Calculated properties

We ran r²SCAN on NaSr2IO6 (P21/c) (temperature: 300) and found that its four-phonon contribution to the total scattering rate of heat-carrying phonons at 300 K (BTE, r2SCAN) is 12 % and its phonon MFP at 50% of cumulative κ_L at 300 K from the Boltzmann transport equation with r2SCAN is 21.4 nm.

We ran r²SCAN on YScAl (Pnma, #62) (remark: the magnetic order is undecided) and found that its net magnetization is 0.00 μB/atom.

When antimony chloride oxide (C2/m, #12) is calculated with HSE, the theoretical band gap is 3.63 eV.

We ran r²SCAN on Lu2RuZn (P4/mmm, #123) and found that its density is 10.96 g/cm³, its ΔE vs. competing phases is -19 meV/atom, its atomization energy per atom is 4.60 eV/atom and its density of states at the Fermi level is 0.56 per eV per atom.

We ran r2SCAN+rVV10 on TlAsTe2 (R-3m, #166) and found that its static relative permittivity is 435.9.

When hexagonal Rb3Bi (P63/mmc) is calculated with HSE, the theoretical band gap is 0.29 eV.

We ran r²SCAN on KPd2Sb2 (I4/mmm, #139) and found that its formation energy from the elements is -0.46 eV/atom.

When silver bismuth diselenide (Fdd2, #43) is calculated with r2SCAN+D4, the theoretical band gap is 0.55 eV. Experimentally, AgBiSe2 (P-3m1) has a band gap of 0.6 eV (at an unstated temperature).

We ran r2SCAN+rVV10 on SrNiSi (P4/nmm, #129) and found that its density is 4.18 g/cm³, its atomization energy per atom is 4.40 eV/atom and its density of states at the Fermi level is 0.538 per eV per atom.

We ran r²SCAN on Cu3Zr5Te12 (P2/m, #10) and found that its density is 6.05 g/cm³, its ΔE vs. competing phases is 53 meV/atom, its atomization energy per atom is 4.15 eV/atom and its density of states at the Fermi level is 0.20 per eV per atom.

We ran r²SCAN on CuHgSi3As5 (P1, #1) and found that its effective hole mass m_h* along the direction of largest mass is 1.67 m0, its vertical energy spacing from the valence band edge to the next band below is 0.22 eV, its minimum interband spacing to the next-higher band over near-edge electron states is 1.06 eV, its closest approach in energy of the top valence band to the next lower band around the VBM is 0.15 eV and its heavier-carrier mean m* is 0.28 m0.

We ran r²SCAN on Ti3B2N2 (R-3m, #166) and found that its highest Γ-point phonon frequency without LO–TO splitting is 935 cm^-1, its frequency of the lowest-lying optical mode is 173 cm^-1 and its root-mean-square vibrational frequency is 485 cm^-1.

We ran r2SCAN+rVV10 on NaAlTe2 (Pna21) and found that its net magnetization is 0.00 μB/atom.

We ran DD-r2SCANH with spin-orbit coupling on KAsH2 (P2_1/m, #11) and found that its theoretical band gap is 4.05 eV.

When CaEr4Sn4Te11 (P-1, #2) is calculated with r²SCAN, the density is 6.30 g/cm³.

We ran r²SCAN on Li2PtSn (F-43m, #216) and found that its theoretical band gap is 0.00 eV.